According to DFT-PBE, an ORbTl(100) slab [P4/nmm] (5.1 Å film) has an ionization energy of 3.59 eV.
At the DFT-r2SCAN level, a C$_{2}$NbTa(11-20) slab [P-6m2] (7.6 Å film) (remark: doubtful: it includes the strain energy of another functional's geometry) shows a surface energy of 2.56 J/m2.
At the DFT-PBE level, Al4As3P [P-43m] shows a Vickers hardness (empirical estimate) of 6.251 GPa, a longitudinal speed of sound in a polycrystal of 6.187 km/s, a transverse speed of sound in a polycrystal of 3.543 km/s and an elastic Debye temperature of 412.7 K.
At the HSE06@PBE level, a t-HfO$_{2}$(100) slab (8.9 Å film) shows a computed smallest direct gap of 4.947 eV. In the lab, bulk HfO2 (monoclinic, P21/c) shows a smallest direct gap of 5.61 eV (powder, 300 K, diffuse reflectance).
According to PBE+D3(BJ), a 2D form of As$_{4}$I$_{3}$P$_{3}$ [Cm] (1 layer) has a computed band gap of 0.36 eV.
According to rev-vdW-DF2, an As$_{2}$BaCu$_{2}$(100) slab [I4/mmm] (6.3 Å film) (remark: doubtful: it includes the strain energy of another functional's geometry) has a surface energy of 0.92 J/m2.
At the PBE+D3(BJ) level, a neutral C-site vacancy (V$_{\mathrm{C}}$) (site 1 of 5) in 15R-CSi [R3m] (40-atom cell, C-rich) (remark: doubtful: it includes the strain energy of another functional's geometry) shows a formation energy of 4.27 eV.
According to DFT-r2SCAN, N incorporated on the O sublattice (N$_{\mathrm{O}}$) (next to 1 Al, 1 Ga and 2 Sc) in AlGaO$_{6}$Sc$_{2}$ [Cm] (1 in 24) has a lattice constant a of 11.88 Å, a lattice constant b of 3.061 Å, a lattice constant c of 6.359 Å, a mean distance from the doped site to its 4 nearest neighbours of 2.072 Å and a change in volume per atom of 0.580 %.
According to HSE06@PBE, Cl$_{2}$NbS$_{2}$ [C2/m] has a computed smallest direct gap of 2.218 eV.
According to DFT (LDA), a (11-20) film of MoC (about 7 Å thick, with P for the outermost C) has a density of states within about 0.2 eV of the Fermi level of 0.565 states/eV per atom.
At the SevenNet-l3i5 (machine-learned potential) level, Ge substituting for As (site 2 of 3) in Ga4AlP2As3 [Cm] (1 in 9) shows a substitution energy of 0.88 eV.
At the SevenNet-0 (machine-learned potential) level, GaInN$_{2}$ [P-4m2] shows a volume of 13.8 Å³/atom.
At the PET-OMat-S (machine-learned potential) level, CTaTi [P3m1] (remark: doubtful: the cell is unstable against strain in DFT) shows a shear modulus (Hill average) of 83.24 GPa, a Young's modulus (Hill average) of 216.8 GPa, an elastic constant C11 of 375.2 GPa, an elastic constant C12 of 90.19 GPa, an elastic constant C13 of 87.06 GPa and an elastic constant C33 of 363.0 GPa.
At the r2SCAN+D3(BJ) level, P incorporated on the Se sublattice (P$_{\mathrm{Se}}$) (site 2 of 2) in S$_{3}$SeSn$_{2}$ [P3m1] (25% P) shows a computed gap between filled and empty levels of 0.000 eV.
At the PET-OMat-S (machine-learned potential) level, Co incorporated on the Fe sublattice (Co$_{\mathrm{Fe}}$) in Heusler AlFe$_{2}$Mn [Fm-3m] (1 in 16) (remark: not the ground state) shows a substitution energy of -0.25 eV.
According to DFT-PBE, Al$_{2}$FeNi$_{2}$Zn [Pm] has a volume of 12.0 Å³/atom.
According to rev-vdW-DF2, a 2D form of yellow ITl (4 layers) has a cleavage energy of 0.33 J/m2.
At the HSE06@PBE level, a 2D form of SeTeW [P-3m1] (3 layers) (remark: doubtful) shows an electron affinity of 3.84 eV.
At the CHGNet 0.3.0 (machine-learned potential) level, the (001) surface of strontianite (SrCO3) [Pnma] (4.2 Å film) shows a surface energy of 0.42 J/m2.
According to revPBE, a neutral Ag-site vacancy (V$_{\mathrm{Ag}}$) (site 7 of 10) in Ag$_{10}$Cu$_{2}$SbSn$_{3}$ [Pm] (32-atom cell) has a density of states within about 0.4 eV of the Fermi level of 0.288 states/eV per atom.
According to DFT-PBEsol, a Li$_{4}$Mg(100) slab [C2/m] (13.7 Å film) has a computed band gap of 0.00 eV.
According to DFT-PBEsol, As$_{2}$Br$_{3}$Ca$_{2}$PSi$_{2}$ [Cm] has a formation energy of -0.70 eV/atom.
At the DFT-PBEsol level, a (100) slab of scrutinyite (O$_{2}$Pb) (7.6 Å film) shows an ionization energy of 7.76 eV.
According to MACE-MPA-0 (machine-learned potential), a neutral Si-site vacancy (V$_{\mathrm{Si}}$) in GeSi [C2/c] (32-atom cell, Ge-rich) has a formation energy of 1.85 eV.
According to PBE0@PBE, a (001)-oriented slab of P$_{2}$Zn (about 14 Å thick, with As for the outermost P) has an electron affinity of 2.83 eV.
At the PW91 level, Te incorporated on the Se sublattice (Te$_{\mathrm{Se}}$) (site 5 of 5) in Cd$_{4}$Hg$_{2}$SSe$_{5}$ [P3m1] (1 in 15) (remark: doubtful: it includes the strain energy of another functional's geometry) shows a substitution energy of 0.37 eV.
According to SCAN, a sheet of Hf2ZrTiN4Br4 [Fmm2] (2 layers) (remark: doubtful) has an ionization energy of 6.66 eV.
At the DFT-PBE level, a neutral Ge-site vacancy (V$_{\mathrm{Ge}}$) in GeSiW [I4mm] (27-atom cell, from the pure elements) shows a formation energy of 1.67 eV.
According to SCAN, α-O$_{3}$W [P4/nmm] (under -1% of biaxial strain in the (001) plane) has a computed widest gap near the Fermi level of 0.808 eV and a computed gap between filled and empty levels of 0.808 eV. Experimentally, unstrained O3W (P21/c) has a band gap of 2.7 eV (indirect).
According to DFT-PBE, AgAsSr [P6$_{3}$/mmc] has a computed gap between filled and empty levels of 0.000 eV.
At the SevenNet-0 (machine-learned potential) level, ZnGePAs [R3m] shows an elastic constant C44 of 15.72 GPa.
At the r2SCAN+D3(BJ)-ATM level, Si incorporated on the N sublattice (Si$_{\mathrm{N}}$) (site 6 of 6) in Al$_{3}$GaIn$_{2}$N$_{6}$ [P3m1] (1 in 18) shows a net spin moment of the cell of 1 μB and a largest spin moment on one atom of 0.229 μB.